Benchmark for C4H8N16O2 (P-1)

Volume
- experiment: 9.30 Å³/atom (298 K, diffraction)
- calculated, r²SCAN+rVV10: 9.4 Å³/atom